ordered Cd0.8Hg0.2Se in I-4m2 / Stillinger-Weber (force field) / volume 27.8 A^3/atom
Nb3WO8 in C2/m, +1.5% uniaxial strain along [010] / GGA-PBEsol / volume 11.6 A^3/atom
rock-salt ZrN in Fm-3m, biaxially strained by +3% in the (001) plane / GGA-PBE / volume 12.7 A^3/atom [measured: unstrained ZrN (Fm-3m): volume 11.99 Å³/atom (diffraction)]
In4SbAs3 in P3m1 / GFN1-xTB (tight binding) / volume 29.6 A^3/atom
ordered GaP0.6As0.4 in R3m, biaxially strained by +1.2% in the (0001) plane / GGA-PBE / volume 22.4 A^3/atom
ZrSi3C2Ge2 in P3m1 / rVV10 / volume 15.6 A^3/atom
PdNi in Pm-3m / PET-OMat-S (machine-learned potential) / volume 13.2 A^3/atom
TiWO5 in I4mm / GGA-PBE / volume 17.8 A^3/atom
ordered Sn0.5Ge0.5 in P6_3mc, biaxially strained by +2.4% in the (11-20) plane / GFN1-xTB (tight binding) / volume 29.0 A^3/atom
ordered WGe0.5Si1.5 in Cm / GGA-PBE / volume 14.1 A^3/atom
TaWS4 in P-6m2, biaxially strained by +1% in the (0001) plane / PBE+D3(BJ) / volume 18.4 A^3/atom
TiCr3N4 in Pm-3m / GGA-PBE / volume 9.1 A^3/atom
ordered Ta0.5Nb0.5Co3 in P4/mmm, biaxially strained by +1.2% in the (100) plane / GGA-PBE / volume 12.1 A^3/atom
ordered ZnSe0.5Te0.5 in P3m1 / PET-OMAD-S (machine-learned potential) / volume 25.2 A^3/atom
zinc-blende HgTe / r²SCAN / volume 35.5 A^3/atom [measured: volume 33.50 Å³/atom (diffraction)]
ordered GaAs0.5Sb0.5 in Pmm2 / GGA-PBEsol / volume 25.5 A^3/atom
spinel Co2SiO4 / rigid-ion Morse (force field) / volume 9.7 A^3/atom [measured: Co2SiO4 (Pnma): volume 10.51 Å³/atom (2 K, diffraction)]
MnFe2Ni9 in Cmmm, pressure: 6 GPa / MEAM (force field) / volume 10.9 A^3/atom
W3MoS8 in Imm2, +0.75% biaxial strain in the (010) plane / PBE+D3(BJ) / volume 17.6 A^3/atom
NbN in I4_1md, biaxially strained by -1.5% in the (001) plane / PET-OMAD-S (machine-learned potential) / volume 10.4 A^3/atom [measured: unstrained NbN (Fm-3m): volume 10.57 Å³/atom (diffraction)]
ThSbTe in P4/nmm, -2% biaxial strain in the (100) plane / r²SCAN / volume 29.7 A^3/atom
AuCuSn2 in Pnnm / GGA-PBE / volume 21.7 A^3/atom
Sc2InN3 in C2/m, biaxially strained by -0.8% in the (001) plane / DFT-LDA / volume 11.3 A^3/atom
SnCd2Se2Te in P3m1, pressure: 6 GPa / GGA-PBEsol / volume 23.1 A^3/atom
BaCu2SnSe4 in Ama2, biaxially strained by -2% in the (001) plane / GGA-PBE / volume 26.8 A^3/atom [measured: unstrained BaCu2SnSe4 (Ama2): volume 26.37 Å³/atom (298 K, diffraction)]
Li2SnF6 in P-31m, under uniaxial strain of +1% in the [11-20] direction / GGA-PBE / volume 11.4 A^3/atom
alpha-quartz SiO2 in P3221 / PET-MAD-S 1.6 (machine-learned potential) / volume 12.7 A^3/atom [measured: volume 12.56 Å³/atom (diffraction)]
AuNiSn2 in P-6m2, biaxially strained by -2.4% in the (0001) plane / MACE-MPA-0 (machine-learned potential) / volume 20.1 A^3/atom
InGaAsSb in R3m, biaxially strained by +2.4% in the (0001) plane / PBE+D3(BJ) / volume 29.9 A^3/atom
rhombohedral Al4C3 in R-3m, biaxially strained by -0.8% in the (0001) plane / PW91 / volume 11.5 A^3/atom [measured: unstrained Al4C3 (R-3m): volume 11.42 Å³/atom (diffraction)]
PbAl2SnO6 in R32 / GGA-PBE / volume 11.0 A^3/atom
AsBNP in P3m1 / GGA-PBEsol / volume 13.7 A^3/atom